Calculated properties

GaAlN2 (P3m1), +2% uniaxial strain along [0001] / PET-OMat-S+D3(BJ) (machine-learned potential) / volume 11.1 Å³/atom
orthorhombic EuNi₂Ga (Pnma, no. 62) / PBE+U / calculated gap between filled and empty bands at the mesh's k-points, which can be wider than the band gap (0 if under 0.1 eV) 0.00 eV
Nb (columbium) / DFT (PBE) / bulk modulus 168 GPa [measured: bulk modulus = 170.3 GPa (bcc, polycrystal, 298 K)]
monoclinic SiO₂ (silicon(IV) oxide) (C2/c, no. 15), -4.5% strain applied along the [010] axis / HSE06 hybrid DFT / calculated smallest direct gap 7.623 eV [measured: unstrained SiO2 (P42/mnm): optical gap = 8.75 eV (single crystal, 290 K, optical absorption threshold)]
trigonal PdNiAgIn₂ (P3m1, no. 156), (0001) biaxial strain, ε = +0.75% / MACE-MPA-0 (machine-learned potential) / volume 19.0 Å³/atom
hexagonal NbReS₄ (P6̄m2, no. 187) / r2SCAN meta-GGA / density of states within about 0.2 eV of the Fermi level 0.708 states/eV per atom
cubic Ge₅C₃ (P4̄3m, no. 215) / GFN1-xTB (tight binding) (remark: without LO-TO splitting) / highest zone-center phonon 512 cm-1
SnAsSe3, sheet / HSE03 (remark: doubtful: the k-points may have missed a band edge, or a crossing of bands) / calculated band gap 0.97 eV
hexagonal ScCrInC (P6̄m2, no. 187) / DFT (PBE) (remark: doubtful: it includes the strain energy of another functional's geometry) / formation energy -0.26 eV/atom
rhombohedral double perovskite Ba₂BiTaO₆, (0001) biaxial strain, ε = -0.8% / r2SCAN meta-GGA (remark: doubtful) / hole mass (harmonic mean over directions) 0.399 m_e
NaBiHf2O6 (P4/mmm) / DFT (PBEsol) / volume 13.4 Å³/atom
cubic double perovskite strontium zinc tungstate / DFT (PBEsol) (remark: doubtful) / hole mass (harmonic mean over directions) 0.685 m_e
trigonal Ag₄ClI₃ (P3m1, no. 156), +2% strain applied along the [112̄0] axis / PBE0@PBE / calculated smallest direct gap 2.831 eV
cubic perovskite yttrium monoaluminate / DFT (PBEsol) / hole mass (harmonic mean over directions) 0.732 m_e / shear modulus (Hill average) 146.5 GPa / Young's modulus (Hill average) 358.3 GPa / elastic constant C11 406.6 GPa / elastic constant C12 119.8 GPa
monoclinic Pb₂STe (C2/m, no. 12), +3% strain applied along the [001] axis / DFT (PBEsol) (remark: doubtful: the gap is so narrow that the bands may be inverted) / electron effective mass 0.12 m_e
hexagonal Ag₂In (P6₃/mmc, no. 194) / DFT (PBEsol) / density of states within about 0.2 eV of the Fermi level 0.257 states/eV per atom
orthorhombic Sr2Si (Pnma), +0.75% biaxial strain in the (010) plane / PBE+D3(BJ) / calculated band gap 0.33 eV
A15 V₃Ge (Pm3̄n, no. 223), (001) biaxial strain, ε = -1.5% / DFT (PBEsol) / volume 12.9 Å³/atom [measured: unstrained V3Ge (Pm-3n): volume = 13.61 Å³/atom (diffraction)]
cubic strontium tin oxide (Pm3̄m, no. 221) / r2SCAN meta-GGA / energy relative to the Imma structure 30.97 meV/atom
V₂S₃Se, 2D form / r²SCAN+rVV10 (remark: doubtful) / electron affinity 5.48 eV
Si3C (P-3m1), on the lattice of Ge3C / DFT-LDA / density of states within about 0.2 eV of the Fermi level 0.266 states/eV per atom
tetragonal Ca₂CoAg (P4/mmm, no. 123) / DFT (PBEsol) / density of states within about 0.2 eV of the Fermi level 0.987 states/eV per atom / mean Fermi velocity 2.590 10⁵ m/s / spin polarisation near the Fermi level -62.89 % / largest spin moment on one atom 0.950 μB
hexagonal InGaS₂ (P6̄m2, no. 187), in the unit cell of InGaSe₂ / DFT-LDA / hole mass (harmonic mean over directions) 0.602 m_e
rocksalt aluminium nitride, +2% strain applied along the [111] axis / PBEsol+D3 / volume 8.4 Å³/atom [measured: unstrained AlN (P63mc): volume = 10.43 Å³/atom (diffraction)]